Relaxed structures from a DFT study of Pb on Ba's site in BaTiO3 (R3m)

They can include metastable forms and reference structures, such as a clean host or a free molecule. Learned potentials proposed many of the starting structures, and made any amorphous part.

A periodic cell (Ba11O36PbTi12, charge +2), relaxed in r2SCAN with forces of up to 0.20 eV/Å left:
60
Lattice="-5.6797 6.5584 -4.6628 2.8399 8.198 4.6628 5.6797 6.5584 -4.6628" pbc="T T T"
Ba -0.002 9.878 -6.997
O -2.845 9.765 -6.937
O 2.843 9.754 -6.925
O -1.4 12.309 -6.894
O 1.429 12.313 -6.892
O 0.013 14.753 -6.905
O 1.436 17.213 -6.879
Ti 0.013 13.128 -5.996
Ti -2.771 8.234 -5.818
Ti 2.77 8.223 -5.845
Ba 0.01 6.568 -4.669
Ba -2.833 11.469 -4.661
Ba 2.855 11.473 -4.661
O -1.396 9.037 -4.59
O 1.422 9.027 -4.587
O 4.297 9.001 -4.585
O -4.24 9.056 -4.566
O 0.018 11.439 -4.55
O 1.465 13.998 -4.581
O 4.234 13.976 -4.582
O 2.852 16.487 -4.579
O -2.75 6.586 -4.516
O 2.809 6.565 -4.528
Ti -2.798 5.019 -3.555
Ti 5.695 9.757 -3.615
Ti 0.018 9.868 -3.569
Ti 2.769 5.001 -3.532
Ti 2.831 14.687 -3.534
Ba 0.031 13.107 -2.352
Ba -0.003 3.253 -2.306
Ba -2.833 8.188 -2.313
Ba 2.867 8.205 -2.343
O -2.846 13.096 -2.314
O 2.831 13.117 -2.272
Ba 5.638 13.069 -2.347
O -1.396 5.727 -2.239
O 1.417 5.732 -2.246
O 0.007 8.143 -2.239
O -1.418 10.663 -2.234
O 1.434 10.651 -2.233
O 4.196 10.673 -2.208
O 1.367 15.59 -2.248
O 4.302 15.579 -2.24
O -1.492 15.458 -1.983
Ti -0.012 6.564 -1.24
Ti -2.85 11.33 -1.237
Ti 2.835 11.451 -1.233
Ba -0.004 9.843 0.028
Ba 5.675 9.854 0.023
O 7.171 12.543 0.012
O -1.501 12.592 0.014
O 0 4.876 0.102
O 1.428 7.406 0.065
O 4.253 7.436 0.086
O 1.346 12.326 0.08
O 4.302 12.33 0.087
O 2.828 9.834 0.15
Ti 2.83 8.145 1.023
O 1.471 8.891 2.603
Pb 2.774 7.844 4.151

A periodic cell (Ba11O36PbTi12), relaxed in r2SCAN with forces of up to 0.15 eV/Å left:
60
Lattice="-5.6797 6.5584 -4.6628 2.8399 8.198 4.6628 5.6797 6.5584 -4.6628" pbc="T T T"
O -2.842 9.801 -6.904
O 2.843 9.801 -6.908
O -1.408 12.303 -6.888
O 1.411 12.301 -6.897
O 0.002 14.75 -6.897
O 1.454 17.236 -6.905
Ti 0.003 13.113 -5.97
Ba 2.846 11.472 -4.666
O -2.847 6.538 -4.577
O 2.847 6.54 -4.574
O -4.282 9.028 -4.579
O -1.4 9.024 -4.578
O 1.404 9.023 -4.581
O 4.286 9.021 -4.578
O 0.003 11.441 -4.575
O 1.452 13.958 -4.577
O 4.235 13.959 -4.577
O 2.842 16.388 -4.578
O 1.406 18.879 -4.584
Ti 0.006 9.838 -3.581
Ti 5.68 9.8 -3.594
Ti 2.836 14.74 -3.585
Ba -0.003 3.285 -2.336
Ba -2.849 8.188 -2.345
Ba 2.849 8.19 -2.344
Ba -0.004 13.112 -2.346
O 2.839 13.096 -2.25
Ba 5.681 13.106 -2.339
Ba 2.839 18.048 -2.342
O -1.393 5.759 -2.244
O 1.4 5.759 -2.246
O 0.001 8.177 -2.242
O -1.448 10.679 -2.25
O 1.442 10.669 -2.246
O 4.228 10.672 -2.242
O -2.838 13.131 -2.195
O -1.429 15.571 -2.193
O 1.384 15.591 -2.248
O 4.293 15.589 -2.243
Ti 0.003 6.55 -1.256
Ti -2.843 11.449 -1.229
Ti 2.838 11.473 -1.249
Ti 0.012 16.402 -1.235
Ti 5.666 16.4 -1.24
Ba 2.837 4.914 0.002
Ba 0.003 9.835 0
Ba 5.677 9.835 -0.005
Ba 2.84 14.749 -0.005
O 0 4.889 0.088
O 1.446 7.394 0.097
O 4.232 7.401 0.092
O 2.838 9.818 0.098
O -1.403 12.319 0.081
O 1.388 12.318 0.08
O 4.293 12.317 0.087
Ti 2.842 8.19 1.071
Ti -0.026 13.133 1.066
Ti 5.702 13.135 1.066
O 1.428 9.011 2.47
Pb 2.839 8.188 4.396

A periodic cell (Ba11O36PbTi12, charge +1, atomic moments summing to 0.9 μB), relaxed in r2SCAN with forces of up to 0.16 eV/Å left:
60
Lattice="-5.6797 6.5584 -4.6628 2.8399 8.198 4.6628 5.6797 6.5584 -4.6628" pbc="T T T"
Ba 0.001 9.853 -6.998
O -2.836 9.786 -6.917
O 2.845 9.781 -6.919
O -1.408 12.306 -6.894
O 1.412 12.306 -6.904
O 0.008 14.754 -6.9
O 1.45 17.231 -6.897
Ti 0.002 13.117 -5.985
Ba -2.84 11.475 -4.656
Ba 2.849 11.466 -4.67
O 2.823 6.549 -4.557
O -2.816 6.553 -4.56
O -4.262 9.039 -4.577
O -1.399 9.023 -4.579
O 1.411 9.023 -4.583
O 4.285 9.015 -4.583
O 0.01 11.437 -4.564
O 1.458 13.973 -4.583
O 4.234 13.964 -4.582
O 2.844 16.445 -4.597
Ti 0.007 9.847 -3.58
Ti 5.686 9.767 -3.607
Ti 2.833 14.684 -3.547
Ba 0.002 3.273 -2.326
Ba -2.839 8.179 -2.329
Ba 2.855 8.194 -2.339
Ba 0.007 13.108 -2.344
O 2.836 13.118 -2.276
Ba 5.668 13.082 -2.338
O 1.385 15.592 -2.253
O -1.398 5.742 -2.246
O 1.409 5.743 -2.249
O 0.007 8.155 -2.237
O -1.433 10.672 -2.25
O 1.441 10.664 -2.243
O 4.212 10.675 -2.229
O -2.837 13.149 -2.233
O 4.296 15.582 -2.247
O -1.444 15.541 -2.136
Ti -0.004 6.545 -1.251
Ti -2.842 11.369 -1.209
Ti 2.838 11.441 -1.234
Ti 0.034 16.409 -1.207
Ti 5.64 16.404 -1.217
Ba -0.002 9.834 0.011
Ba 5.676 9.839 0.012
Ba 2.839 14.754 -0.005
O -0.003 4.88 0.095
O 1.438 7.395 0.085
O 4.243 7.414 0.085
O 2.832 9.833 0.108
O 1.379 12.323 0.075
O 4.298 12.321 0.082
O -1.433 12.409 0.058
O 7.121 12.421 0.059
Ti 2.839 8.156 1.058
Ti 0.005 13.159 1.077
Ti 5.651 13.167 1.096
O 1.439 8.971 2.515
Pb 2.813 8.003 4.309

A periodic cell (Ba11O36PbTi12, charge +2), relaxed in r2SCAN with forces of up to 0.17 eV/Å left:
60
Lattice="-5.6797 6.5584 -4.6628 2.8399 8.198 4.6628 5.6797 6.5584 -4.6628" pbc="T T T"
O -2.813 9.848 -6.996
Ba 0 9.9 -7.029
O 2.878 9.822 -6.926
O 1.454 12.323 -6.946
O -1.364 12.354 -6.91
O 0.071 14.781 -6.895
O 1.469 17.275 -6.891
Ti 0.055 13.137 -6.018
Ti -2.798 8.166 -5.799
O 2.994 6.562 -4.656
O 4.53 8.773 -4.656
Ba -2.796 11.514 -4.677
Ba 2.876 11.483 -4.692
O -2.734 6.6 -4.584
O -1.33 9.041 -4.626
O 1.504 9.025 -4.611
O 0.056 11.447 -4.589
O -1.399 14.012 -4.556
O 1.495 13.975 -4.604
O 4.28 13.977 -4.607
O 2.853 16.469 -4.62
O 1.585 19.093 -4.632
O -4.11 9.121 -4.543
Ti 5.806 9.785 -3.599
Ti 0.004 9.897 -3.582
Ti 2.829 14.696 -3.56
Ti 2.771 4.892 -3.467
Ba 2.896 8.197 -2.378
Ba 5.647 13.066 -2.378
O -1.348 5.768 -2.25
O 1.468 5.751 -2.341
Ba -2.795 8.195 -2.33
O 0.041 8.17 -2.262
O -1.41 10.699 -2.307
O 1.454 10.681 -2.269
O 4.215 10.666 -2.294
Ba -0.004 13.144 -2.338
O 2.855 13.142 -2.304
O 1.345 15.61 -2.291
O 4.256 15.622 -2.273
O -1.551 15.574 -1.957
Ti -0.028 6.605 -1.266
Ti 2.839 11.449 -1.267
Ti 5.559 16.448 -1.265
Ti -2.811 11.406 -1.192
O 1.474 7.37 0.019
Ba 0.019 9.867 -0.016
Ba 5.689 9.851 -0.004
O 4.367 12.337 0.031
O -1.338 12.363 0.028
Ba 2.867 14.756 -0.013
O 0.019 4.833 0.065
O 2.869 9.854 0.071
O 1.435 12.348 0.059
Ti 2.817 8.183 0.993
Ti -0.011 13.158 1.033
Ba 2.839 11.49 2.314
O 2.84 6.655 2.438
O 1.389 8.977 2.354
Pb 2.412 8.128 4.15

A periodic cell (Ba25O78PbTi26, charge +2), relaxed in r2SCAN:
130
Lattice="-2.8399 11.4772 -4.6628 -8.5196 -1.6396 -9.3255 -5.6797 6.5584 9.3255" pbc="T T T"
O -9.927 4.121 -11.565
O -9.943 9.063 -11.548
Ti -11.358 9.871 -10.645
Ba -8.533 8.206 -9.317
O -8.524 3.242 -9.228
O -9.963 5.76 -9.234
O -11.36 8.171 -9.222
O -12.805 10.687 -9.226
O -9.909 10.697 -9.222
O -7.123 10.677 -9.233
O -14.208 13.1 -9.213
Ti -8.522 1.58 -8.259
Ti -11.353 6.569 -8.258
Ti -8.535 11.482 -8.249
Ba -8.526 4.906 -7.002
Ba -11.355 9.844 -7.004
Ba -5.736 9.821 -6.995
O -8.52 0.024 -6.877
O -9.974 2.481 -6.883
O -7.063 2.49 -6.876
O -11.364 4.897 -6.897
O -5.677 4.905 -6.901
O -12.816 7.394 -6.871
O -9.925 7.393 -6.887
O -7.134 7.386 -6.895
O -8.528 9.814 -6.887
O -12.748 12.315 -6.887
O -9.954 12.326 -6.884
Ti -11.342 3.286 -5.925
Ti -5.691 3.286 -5.914
Ti -8.539 8.188 -5.913
Ti -11.352 13.124 -5.919
Ba -8.516 1.656 -4.654
Ba -11.347 6.568 -4.65
Ba -8.561 11.483 -4.653
O -9.908 4.129 -4.566
O -7.115 4.139 -4.56
O -8.52 6.553 -4.554
Ba -5.702 6.561 -4.648
O -12.77 9.036 -4.562
O -7.024 9.054 -4.559
O -4.186 9.317 -4.638
Ba -14.178 11.487 -4.642
O -11.368 11.453 -4.554
O -12.852 13.97 -4.561
O -15.699 14.242 -4.639
O -5.669 1.635 -4.543
O -4.213 4.163 -4.547
O -9.967 9.034 -4.549
O -5.761 11.526 -4.514
O -9.918 13.966 -4.55
Ti -8.513 4.929 -3.585
Ti -11.376 9.844 -3.578
Ti -2.824 4.896 -3.536
Ti -5.753 9.953 -3.516
Ti -14.143 14.869 -3.53
Ba -11.318 3.272 -2.335
Ba -5.687 3.299 -2.328
Ba -14.195 8.17 -2.28
Ba -8.517 8.211 -2.324
O -5.639 8.19 -2.271
Ba -2.834 8.259 -2.336
O -14.235 13.09 -2.265
Ba -11.374 13.122 -2.328
Ba -5.673 13.147 -2.308
O -4.19 0.843 -2.222
O -2.805 3.238 -2.246
O -8.513 3.264 -2.228
O -10.005 5.752 -2.226
O -7.073 5.781 -2.227
O -4.274 5.763 -2.227
O -11.405 8.118 -2.226
O -12.807 10.671 -2.235
O -9.916 10.662 -2.216
O -7.107 10.663 -2.232
O -4.247 10.706 -2.229
O -8.519 13.078 -2.234
O -12.769 15.579 -2.229
O -12.86 5.594 -1.972
Ti -5.656 6.593 -1.262
Ti -14.213 11.478 -1.254
Ti -8.553 11.504 -1.226
Ti -2.919 1.667 -1.128
Ti -11.285 6.59 -1.13
Ba -8.485 4.94 -0.005
Ba -2.826 4.942 0.015
Ba -11.379 9.844 0.012
Ba -5.665 9.854 0.009
Ba -8.519 14.744 -0.004
O -4.268 2.486 0.076
O -1.41 2.475 0.11
O -5.673 4.894 0.107
O -12.789 7.394 0.122
O -9.93 7.404 0.083
O -7.124 7.415 0.1
O -4.244 7.404 0.09
O -8.516 9.812 0.113
O -12.764 12.32 0.084
O -9.958 12.308 0.091
O -7.079 12.314 0.107
O -11.36 14.727 0.104
O -11.268 4.959 0.162
Ti -5.702 3.32 1.106
Ti -8.488 8.23 1.108
Ti -11.388 13.108 1.074
Ti -5.659 13.118 1.067
Ba -5.666 6.577 2.318
Ba -8.524 11.449 2.337
O -7.122 4.114 2.43
O -4.25 4.117 2.434
O -8.526 6.521 2.426
Ba -11.371 6.591 2.357
O -9.953 9.035 2.444
O -7.085 9.022 2.448
O -5.683 11.45 2.44
O -9.928 13.942 2.445
O -8.532 16.348 2.356
O -7.116 13.947 2.453
Ti -8.523 4.939 3.423
Ti -5.663 9.864 3.421
Ti -8.524 14.623 3.415
Pb -8.539 17.66 4.153
O -7.104 5.768 4.746
Ba -8.54 8.215 4.678
O -4.278 5.781 4.766
O -5.694 8.172 4.849
O -7.131 10.712 4.77
O -8.519 13.203 4.761
Ti -5.689 6.511 5.695
O -7.035 7.241 7.328

A periodic cell (Ba25O78PbTi26), relaxed in r2SCAN:
130
Lattice="-2.8399 11.4772 -4.6628 -8.5196 -1.6396 -9.3255 -5.6797 6.5584 9.3255" pbc="T T T"
O -9.92 4.114 -11.559
O -9.951 9.024 -11.552
Ti -11.359 9.835 -10.622
Ba -8.523 8.196 -9.32
O -8.521 3.242 -9.226
O -9.962 5.747 -9.225
O -11.359 8.168 -9.229
O -12.809 10.674 -9.229
O -9.91 10.677 -9.229
O -7.12 10.673 -9.226
O -14.203 13.093 -9.227
Ti -8.519 1.606 -8.246
Ti -11.358 6.56 -8.247
Ti -8.524 11.474 -8.246
Ba -8.521 4.912 -6.993
Ba -11.356 9.839 -7
Ba -5.681 9.837 -6.988
O -8.52 -0.011 -6.89
O -9.968 2.468 -6.895
O -7.07 2.472 -6.894
O -11.362 4.891 -6.892
O -5.678 4.896 -6.894
O -12.804 7.395 -6.892
O -9.915 7.393 -6.892
O -7.123 7.391 -6.893
O -8.519 9.815 -6.896
O -12.754 12.313 -6.895
O -9.96 12.315 -6.893
Ti -11.355 3.27 -5.912
Ti -5.682 3.273 -5.911
Ti -8.516 8.198 -5.907
Ti -11.36 13.119 -5.908
Ba -8.518 1.636 -4.658
Ba -11.353 6.559 -4.66
Ba -5.68 6.561 -4.66
Ba -14.194 11.482 -4.658
Ba -8.521 11.478 -4.659
O -5.675 1.619 -4.562
O -9.912 4.113 -4.564
O -7.121 4.114 -4.563
O -4.23 4.119 -4.56
O -8.517 6.536 -4.56
O -12.756 9.034 -4.566
O -9.962 9.032 -4.561
O -7.067 9.038 -4.562
O -4.274 9.04 -4.567
O -11.359 11.454 -4.564
O -5.671 11.456 -4.568
O -15.604 13.961 -4.568
O -12.81 13.957 -4.562
O -9.916 13.954 -4.561
Ti -8.515 4.916 -3.58
Ti -2.836 4.922 -3.574
Ti -11.36 9.839 -3.579
Ti -5.655 9.852 -3.583
Ti -14.223 14.77 -3.582
Ba -11.356 3.279 -2.326
Ba -5.677 3.276 -2.326
Ba -14.197 8.199 -2.321
Ba -8.515 8.201 -2.325
Ba -2.839 8.213 -2.332
Ba -11.367 13.119 -2.329
Ba -5.669 13.108 -2.334
O -4.219 0.835 -2.229
O -2.83 3.248 -2.234
O -8.518 3.258 -2.232
O -12.786 5.737 -2.19
O -9.975 5.753 -2.231
O -7.076 5.753 -2.231
O -4.28 5.75 -2.232
O -11.368 8.163 -2.233
O -5.675 8.169 -2.233
O -12.803 10.67 -2.233
O -9.919 10.67 -2.231
O -7.125 10.676 -2.232
O -4.248 10.665 -2.227
O -14.205 13.087 -2.232
O -8.523 13.094 -2.231
O -12.757 15.597 -2.233
Ti -2.842 1.642 -1.228
Ti -11.355 6.56 -1.229
Ti -5.675 6.56 -1.248
Ti -14.202 11.476 -1.246
Ti -8.52 11.475 -1.247
Ba -8.52 4.921 0.005
Ba -2.836 4.92 0.007
Ba -11.365 9.838 0.004
Ba -5.677 9.837 0.003
Ba -8.52 14.752 0.008
O -4.275 2.47 0.099
O -1.396 2.464 0.095
O -11.368 4.897 0.095
O -5.678 4.89 0.1
O -12.804 7.382 0.095
O -9.926 7.39 0.099
O -7.127 7.394 0.102
O -4.237 7.389 0.1
O -8.522 9.812 0.102
O -12.757 12.311 0.101
O -9.967 12.311 0.102
O -7.081 12.312 0.101
O -11.362 14.731 0.097
Ti -5.68 3.279 1.089
Ti -8.521 8.198 1.089
Ti -11.364 13.114 1.085
Ti -5.676 13.113 1.077
Ba -11.372 6.551 2.328
Ba -5.679 6.559 2.333
Ba -8.52 11.481 2.336
O -7.122 4.115 2.432
O -4.24 4.111 2.433
O -8.521 6.537 2.433
O -9.959 9.031 2.432
O -7.078 9.034 2.433
O -5.682 11.456 2.431
O -9.912 13.966 2.431
O -7.129 13.966 2.434
O -8.52 16.41 2.475
Ti -8.528 4.916 3.413
Ti -5.678 9.843 3.415
Ti -8.518 14.749 3.436
Ba -8.522 8.198 4.671
O -7.075 5.754 4.772
O -4.285 5.753 4.773
O -5.68 8.177 4.771
O -7.122 10.677 4.763
O -8.519 13.105 4.759
Ti -5.678 6.558 5.745
O -7.092 7.376 7.137
Pb -5.68 6.551 9.128

A periodic cell (Ba25O78PbTi26, charge +1, atomic moments summing to 0.9 μB), relaxed in r2SCAN with forces of up to 0.11 eV/Å left:
130
Lattice="-2.8399 11.4772 -4.6628 -8.5196 -1.6396 -9.3255 -5.6797 6.5584 9.3255" pbc="T T T"
O -9.923 4.113 -11.555
O -9.952 9.03 -11.547
Ti -11.359 9.837 -10.619
Ba -8.523 8.196 -9.315
O -8.523 3.245 -9.222
O -9.967 5.749 -9.22
O -11.361 8.167 -9.223
O -12.81 10.676 -9.224
O -9.913 10.679 -9.225
O -7.122 10.671 -9.221
O -14.206 13.092 -9.219
Ti -8.521 1.594 -8.247
Ti -11.36 6.559 -8.238
Ti -8.524 11.472 -8.241
Ba -8.521 4.91 -6.985
Ba -11.362 9.839 -6.993
Ba -5.675 9.834 -6.98
O -8.521 -0.004 -6.885
O -9.972 2.47 -6.887
O -7.07 2.475 -6.887
O -11.365 4.889 -6.888
O -5.679 4.897 -6.89
O -12.809 7.393 -6.886
O -9.92 7.392 -6.887
O -7.125 7.391 -6.889
O -8.523 9.812 -6.891
O -12.758 12.314 -6.89
O -9.963 12.314 -6.888
Ti -11.356 3.268 -5.905
Ti -5.683 3.272 -5.907
Ti -8.52 8.192 -5.902
Ti -11.36 13.116 -5.902
Ba -8.52 1.64 -4.651
Ba -5.681 6.562 -4.651
Ba -8.524 11.476 -4.652
O -5.677 1.62 -4.557
O -9.917 4.113 -4.557
O -7.123 4.115 -4.559
O -4.231 4.123 -4.553
O -8.522 6.535 -4.557
Ba -11.366 6.552 -4.648
O -12.759 9.031 -4.561
O -9.966 9.029 -4.557
O -7.069 9.038 -4.558
O -4.272 9.055 -4.56
Ba -14.198 11.482 -4.649
O -11.362 11.45 -4.559
O -5.675 11.46 -4.562
O -15.608 13.972 -4.562
O -12.811 13.956 -4.558
O -9.915 13.951 -4.557
Ti -8.517 4.914 -3.572
Ti -2.837 4.91 -3.562
Ti -11.364 9.833 -3.571
Ti -5.667 9.852 -3.575
Ti -14.216 14.772 -3.576
Ba -11.371 3.278 -2.316
Ba -5.682 3.282 -2.321
Ba -14.201 8.188 -2.315
Ba -8.514 8.2 -2.318
Ba -2.84 8.214 -2.329
Ba -11.365 13.117 -2.321
Ba -5.675 13.111 -2.326
O -4.225 0.837 -2.226
O -8.523 3.256 -2.227
O -2.835 3.253 -2.232
O -12.783 5.737 -2.185
O -9.974 5.751 -2.227
O -7.077 5.754 -2.227
O -4.281 5.754 -2.226
O -11.367 8.163 -2.229
O -5.676 8.171 -2.228
O -12.806 10.667 -2.228
O -9.916 10.668 -2.227
O -7.122 10.673 -2.23
O -4.249 10.671 -2.222
O -14.206 13.085 -2.227
O -8.522 13.088 -2.226
O -12.759 15.593 -2.23
Ti -2.847 1.637 -1.222
Ti -11.355 6.555 -1.221
Ti -5.674 6.56 -1.243
Ti -14.204 11.47 -1.238
Ti -8.522 11.475 -1.239
Ba -8.516 4.918 0.011
Ba -2.837 4.92 0.013
Ba -11.364 9.836 0.012
Ba -5.681 9.837 0.012
Ba -8.525 14.751 0.015
O -4.276 2.47 0.1
O -1.401 2.468 0.1
O -11.363 4.9 0.101
O -5.679 4.888 0.106
O -12.801 7.388 0.101
O -9.922 7.389 0.102
O -7.128 7.392 0.108
O -4.24 7.39 0.103
O -8.522 9.809 0.105
O -12.758 12.309 0.105
O -9.966 12.309 0.107
O -7.082 12.309 0.106
O -11.364 14.729 0.103
Ti -5.681 3.28 1.095
Ti -8.518 8.198 1.097
Ti -11.364 13.109 1.09
Ti -5.675 13.109 1.084
Ba -11.368 6.554 2.334
Ba -5.682 6.558 2.342
Ba -8.523 11.471 2.345
O -7.124 4.112 2.436
O -4.243 4.11 2.436
O -8.521 6.531 2.437
O -9.96 9.03 2.437
O -7.08 9.031 2.438
O -5.685 11.453 2.438
O -9.911 13.965 2.436
O -7.136 13.965 2.439
O -8.524 16.417 2.481
Ti -8.525 4.915 3.422
Ti -5.677 9.836 3.426
Ti -8.519 14.727 3.451
Ba -8.519 8.196 4.677
O -7.078 5.751 4.774
O -4.291 5.751 4.776
O -5.685 8.171 4.776
O -7.127 10.681 4.771
O -8.52 13.117 4.757
Ti -5.68 6.547 5.758
O -7.1 7.376 7.143
Pb -5.692 6.498 9.117

A periodic cell (Ba25O78PbTi26, charge +2), relaxed in r2SCAN with forces of up to 0.11 eV/Å left:
130
Lattice="-2.8399 11.4772 -4.6628 -8.5196 -1.6396 -9.3255 -5.6797 6.5584 9.3255" pbc="T T T"
O -9.935 4.112 -11.559
O -9.925 9.018 -11.553
Ti -11.332 9.845 -10.638
Ba -8.519 8.189 -9.32
O -8.553 3.163 -9.222
O -9.955 5.734 -9.219
O -11.349 8.155 -9.221
O -12.808 10.687 -9.214
O -9.907 10.664 -9.22
O -7.114 10.67 -9.221
O -14.213 13.098 -9.221
Ti -11.353 6.557 -8.255
Ti -8.407 1.581 -8.208
Ti -8.55 11.474 -8.247
Ba -8.52 4.888 -6.999
Ba -11.363 9.841 -6.997
Ba -5.746 9.794 -7.005
O -8.474 0.004 -6.852
O -9.994 2.436 -6.917
O -7.082 2.475 -6.883
O -11.367 4.877 -6.887
O -5.668 4.888 -6.892
O -12.818 7.395 -6.89
O -9.931 7.377 -6.885
O -7.136 7.37 -6.898
O -8.529 9.798 -6.88
O -12.773 12.32 -6.891
O -9.977 12.312 -6.895
Ti -11.346 3.252 -5.92
Ti -5.667 3.273 -5.908
Ti -8.552 8.172 -5.911
Ti -11.392 13.124 -5.911
Ba -11.363 6.55 -4.657
Ba -5.703 6.54 -4.655
Ba -14.192 11.492 -4.651
Ba -8.52 1.64 -4.648
O -5.68 1.619 -4.558
O -9.917 4.103 -4.577
O -7.129 4.129 -4.556
O -8.532 6.538 -4.556
O -12.766 9.027 -4.566
O -7.016 9.04 -4.562
O -4.144 9.261 -4.563
O -11.36 11.441 -4.558
Ba -8.553 11.469 -4.649
O -5.591 11.467 -4.609
O -15.575 13.976 -4.586
O -12.785 13.951 -4.562
O -9.872 13.954 -4.562
O -4.232 4.124 -4.549
O -9.963 9.022 -4.548
Ti -8.542 4.903 -3.588
Ti -2.834 4.913 -3.557
Ti -11.384 9.83 -3.582
Ti -14.24 14.802 -3.601
Ti -5.749 9.818 -3.457
Ba -11.391 3.293 -2.302
Ba -5.717 3.289 -2.329
Ba -14.212 8.19 -2.304
Ba -8.539 8.185 -2.322
O -5.641 8.213 -2.287
Ba -2.829 8.239 -2.33
O -7.077 10.669 -2.281
Ba -11.378 13.116 -2.339
Ba -5.652 13.109 -2.327
O -4.271 0.845 -2.221
O -8.526 3.267 -2.233
O -2.831 3.259 -2.215
O -10.051 5.735 -2.235
O -7.078 5.781 -2.218
O -4.293 5.764 -2.23
O -11.41 8.112 -2.229
O -12.803 10.651 -2.231
O -9.895 10.663 -2.22
O -4.231 10.708 -2.216
O -14.2 13.062 -2.219
O -8.506 13.08 -2.235
O -12.73 15.581 -2.213
O -12.972 5.692 -1.898
Ti -14.209 11.479 -1.258
Ti -2.982 1.671 -1.213
Ti -5.665 6.538 -1.235
Ti -8.547 11.509 -1.221
Ti -11.338 6.577 -1.134
Pb -0.448 -0.064 -0.466
Ba -8.519 4.915 -0.002
Ba -2.833 4.932 0.022
Ba -11.345 9.849 0.001
Ba -5.663 9.85 0.017
Ba -8.523 14.748 0.019
O -1.182 2.169 0.056
O -4.203 2.461 0.091
O -11.295 4.907 0.137
O -5.664 4.894 0.088
O -9.902 7.38 0.078
O -7.103 7.405 0.096
O -4.236 7.385 0.087
O -8.5 9.803 0.095
O -12.746 12.283 0.103
O -9.938 12.304 0.091
O -7.077 12.306 0.092
O -11.352 14.703 0.101
O -12.678 7.445 0.175
Ti -5.72 3.31 1.13
Ti -8.482 8.208 1.087
Ti -11.379 13.104 1.089
Ti -5.667 13.118 1.068
Ba -5.667 6.568 2.331
Ba -8.519 11.473 2.336
O -7.092 4.09 2.399
O -4.253 4.109 2.441
Ba -11.334 6.544 2.361
O -8.505 6.517 2.425
O -9.963 9.028 2.431
O -7.09 9.026 2.44
O -5.695 11.455 2.443
O -7.16 13.987 2.434
O -9.927 13.981 2.467
O -8.573 16.461 2.504
Ti -8.532 4.918 3.41
Ti -5.671 9.847 3.412
Ti -8.522 14.691 3.476
O -7.078 5.727 4.732
Ba -8.532 8.198 4.67
O -4.291 5.773 4.819
O -5.679 8.178 4.797
O -7.145 10.698 4.775
O -8.545 13.153 4.762
Ti -5.734 6.541 5.705
O -7.175 7.32 7.067

A periodic cell (Ba11O36PbTi12, charge +2), relaxed in HSE06:
60
Lattice="-5.6797 6.5584 -4.6628 2.8399 8.198 4.6628 5.6797 6.5584 -4.6628" pbc="T T T"
Ba 0.005 9.901 -7.033
O -1.409 12.317 -6.863
O 1.417 12.315 -6.866
O 0.004 14.752 -6.898
O 1.45 17.206 -6.844
Ti -0.004 13.14 -6.043
Ti -2.752 8.24 -5.843
Ba 2.861 11.472 -4.674
O -1.391 9.045 -4.592
O 1.404 9.041 -4.591
O 4.276 9.049 -4.56
O -4.252 9.069 -4.557
O 1.482 14.02 -4.559
O 4.215 13.995 -4.567
O 2.857 16.498 -4.558
O -2.711 6.594 -4.475
O 2.73 6.593 -4.474
O 0.008 11.418 -4.53
Ti 5.689 9.75 -3.655
Ti -2.775 5.05 -3.583
Ti 2.755 5.058 -3.566
Ti 0.012 9.863 -3.615
Ti 2.838 14.694 -3.576
Ba 2.859 8.231 -2.352
O -2.832 13.039 -2.356
Ba 0.038 13.1 -2.374
Ba 5.641 13.062 -2.37
Ba -0.001 3.245 -2.305
Ba -2.852 8.176 -2.33
O 2.831 13.106 -2.262
O -0.006 17.92 -2.255
O 5.693 17.91 -2.252
O -1.397 5.723 -2.218
O 1.404 5.724 -2.222
O 0 8.11 -2.237
O -1.43 10.632 -2.221
O 1.444 10.661 -2.211
O 4.185 10.687 -2.168
O 1.353 15.591 -2.223
O 4.33 15.578 -2.222
O -1.492 15.406 -1.931
Ti -0.001 6.552 -1.279
Ti -2.837 11.295 -1.265
Ti 2.828 11.465 -1.275
Ti 5.597 16.423 -1.192
Pb -2.848 14.31 -0.61
Ba 2.825 4.911 -0.013
Ba 0.009 9.832 0.002
Ba 5.67 9.848 0.009
O -1.498 12.645 0.004
O 7.192 12.646 0.006
Ba 2.845 14.762 -0.03
O -0.004 4.875 0.127
O 1.431 7.42 0.071
O 4.251 7.449 0.082
O 1.332 12.338 0.102
O 4.337 12.346 0.11
O 2.824 9.82 0.194
Ti 2.836 8.136 0.98
O 1.491 8.837 2.705

A periodic cell (Ba11O36PbTi12, charge +1, net moment 1 μB), relaxed in HSE06:
60
Lattice="-5.6797 6.5584 -4.6628 2.8399 8.198 4.6628 5.6797 6.5584 -4.6628" pbc="T T T"
O -2.843 9.755 -6.903
O 2.849 9.751 -6.902
O -1.408 12.314 -6.862
O 1.403 12.309 -6.875
O 0.003 14.747 -6.887
O 1.466 17.233 -6.859
Ti -0.002 13.125 -6.027
Ba 2.855 11.466 -4.688
O -1.387 9.029 -4.571
O 1.398 9.031 -4.574
O 4.287 9.041 -4.56
O -4.267 9.059 -4.557
O 1.475 13.986 -4.561
O 4.218 13.978 -4.563
O 2.844 16.439 -4.573
O -2.788 6.548 -4.532
O 2.791 6.556 -4.523
O 0.006 11.416 -4.546
Ti 0.005 9.842 -3.623
Ti 5.684 9.766 -3.644
Ti 2.839 14.695 -3.594
Ba -2.849 8.168 -2.353
Ba 2.853 8.202 -2.358
Ba 0.004 13.103 -2.368
Ba 5.668 13.08 -2.364
Ba 2.839 18.067 -2.369
O 2.833 13.103 -2.256
O -1.384 5.745 -2.222
O 1.397 5.743 -2.227
O 0.003 8.14 -2.23
O -1.446 10.66 -2.227
O 1.452 10.671 -2.22
O 4.198 10.685 -2.196
O -2.831 13.111 -2.244
O 1.364 15.597 -2.23
O 4.311 15.592 -2.222
O -1.45 15.515 -2.083
Ti 0.001 6.546 -1.295
Ti 2.831 11.457 -1.279
Ti -2.831 11.347 -1.237
Ti 0.049 16.417 -1.227
Ti 5.626 16.414 -1.235
Ba 2.832 4.913 -0.007
Ba 0.003 9.834 -0.005
Ba 5.674 9.842 -0.009
Ba 2.837 14.746 -0.027
O 0 4.871 0.117
O 1.45 7.407 0.097
O 4.234 7.427 0.099
O 2.832 9.82 0.141
O 1.367 12.332 0.102
O 4.321 12.335 0.107
O -1.416 12.426 0.065
O 7.125 12.465 0.067
Ti 2.84 8.165 1.009
Ti 0.007 13.173 1.04
Ti 5.655 13.19 1.058
Ba 2.837 11.462 2.324
O 1.443 8.942 2.571
Pb 2.814 7.946 4.192
